Computed values

- IrGe [No. 62]: r²SCAN Debye temperature (elastic) 297.4 K; vs lab value: Debye temperature = 158 K (orthorhombic MnP-type, ceramic, calorimetric, low-temperature specific heat fit below 6 K)
- Ta3Al [No. 123], at the lattice parameters of V3Al: GGA-PBEsol Debye temperature (elastic) 392.9 K
- ZnSc2O [No. 166], at the lattice parameters of MgSc2O: GGA-PBEsol Debye temperature (elastic) 369.0 K
- EuSe2 [No. 139]: MACE-MPA-0 (machine-learned potential) Debye temperature (elastic) 224.2 K
- MnP-type PdGe [No. 62]: HSE Debye temperature (elastic) 309.6 K; vs lab value: Debye temperature = 299 K (orthorhombic MnP-type, ceramic, calorimetric, low-temperature specific heat fit below 6 K)
- TaV2Ni6Mg3 [No. 65]: GGA-PBEsol Debye temperature (elastic) 397.7 K
- RhCuAl2 [P4/mmm]: WC Debye temperature (elastic) 457.6 K
- TiTaFeRh [No. 216]: GGA-PBEsol Debye temperature (elastic) 292.3 K
- InAlPAs [P3m1]: r²SCAN Debye temperature (elastic) 342.1 K
- MoAg [R-3m]: MACE-MPA-0 (machine-learned potential) Debye temperature (elastic) 207.8 K
- Lu2SnSe [No. 166]: HISS Debye temperature (elastic) 228.2 K
- NbVO4 [No. 26]: r²SCAN Debye temperature (elastic) 417.5 K